DFT results

the potassium palladium antimonide K$_{2}$PdSb$_{2}$ (Cmcm) was studied in DFT-r2SCAN, where its total magnetic moment per atom equals 0.00 Bohr magnetons per atom.
YBO$_{3}$ (R$\bar{3}$c) was studied in DFT-HSE06, where its volume equals 11.9 Å³/atom. When YBO3 (Cmcm) is measured, the volume is 10.89 Å³/atom (diffraction).
the barium indium oxide Ba$_{3}$InO (Pm$\bar{3}$m) was studied in DFT-r2SCAN, where its total magnetic moment per atom equals 0.16 Bohr magnetons per atom.
Within r2SCAN+rVV10, the strontium tin oxide Sr$_{3}$SnO (P6$_{3}$/mmc) is found to have a volume of 27.2 Å³/atom.
Within r2SCAN+rVV10, the sodium strontium bromide Na$_{6}$SrBr$_{8}$ (Fm$\bar{3}$m) is found to have a formation energy per atom of -1.90 eV atom⁻¹.
the magnesium tungsten nitride Mg$_{5}$W$_{2}$N$_{7}$ (P$\bar{1}$) was studied in DFT-r2SCAN, where its formation energy per atom equals -0.94 eV atom⁻¹.
the Pd-Cu-Sn compound Pd$_{12}$Cu$_{3}$Sn$_{4}$ (P6$_{3}$/m) was studied in DFT-r2SCAN, where its total magnetic moment per atom equals 0.00 Bohr magnetons per atom.
the iridium molybdenum nitride Ir$_{2}$Mo$_{4}$N$_{3}$ (P6$_{3}$/mmc) was studied in DFT-r2SCAN, where its volume equals 11.6 Å³/atom.
The (0001) surface of Na2Zr6C5 (P-3m1) was studied in r2SCAN+rVV10, where its workfunction equals 3.23 eV.
Within DFT-r2SCAN, Hf5Sn2B8 (P-6m2) is found to have a modulus of rigidity of 127 GPa and a modulus of elasticity of 302 GPa.
SbPS4 (P-1) was studied in r2SCAN+rVV10, where its mass density equals 3.03 g/cm³, its energy above the convex hull of competing phases equals -63 meV atom⁻¹ and its cohesion energy equals 3.43 eV atom⁻¹.
Within RPBE, the (112) surface of TiCuGe (I4/mmm) (slab: large) is found to have an adsorption energy of OH calculated with the RPBE functional of -0.65 eV.
Within r2SCAN+rVV10, Cs$_{2}$(SH)(SeH) (Pm) is found to have a mass density of 3.37 g/cm³, an energy above the convex hull of competing phases of 41 meV atom⁻¹ and a cohesion energy of 2.89 eV atom⁻¹.
Within DFT-r2SCAN, the cesium scandium oxide Cs$_{2}$Sc$_{4}$O$_{7}$ (P2$_{1}$/c) is found to have a volume of 15.5 Å³/atom.
The (0001) face of aluminum titanium nitride Al$_{2}$Ti$_{8}$N$_{7}$ (R$\bar{3}$m) was studied in DFT-r2SCAN, where its specific surface energy equals 1.19 J m-2.
Within r2SCAN+rVV10, Hg$_{9}$Cd$_{5}$Zn$_{6}$Te$_{4}$S$_{16}$ (P$\bar{4}$) is found to have a formation energy per atom of -0.53 eV atom⁻¹.
Within r2SCAN+U, the potassium nickel oxide K$_{2}$NiO$_{2}$ (I4/mmm) is found to have an incompressibility of 34 GPa.
Within r2SCAN+U+rVV10, the (110) surface of CuSiO3 (P4/mbm) is found to have a specific surface energy of 0.19 J m-2.
LiTa2N3 (P3112) was studied in DFT-r2SCAN, where its volume equals 9.9 Å³/atom.
the Ba-Ag-Bi compound Ba$_{2}$AgBi (Fm$\bar{3}$m) was studied in HSE06 with spin-orbit coupling, where its calculated energy gap equals 0.23 eV.
the Sc-Cu-Ag compound ScCu$_{4}$Ag (F$\bar{4}$3m) was studied in DFT-r2SCAN, where its volume equals 13.9 Å³/atom.
Sr$_{5}$GdYAl(BO$_{3}$)$_{6}$ (P1) was studied in DFT-r2SCAN, where its modulus of rigidity equals 48 GPa and its modulus of elasticity equals 117 GPa.
Within DFT-r2SCAN, the (100) face of silver aluminum oxide Ag$_{2}$Al$_{2}$O$_{5}$ (C2/m) is found to have an ionization energy of 6.23 eV.
The (10-12) surface of ScZr2TaSnC3 (P63mc) was studied in DFT-r2SCAN, where its specific surface energy equals 2.01 J m-2.